DFT results

wurtzite ZnO (P63mc), (10-10) surface, 11.4 Å film
functional: LDA
conduction band minimum below the vacuum level: 5.36 eV
expt.: electron affinity 4.6 eV ((10-10) face)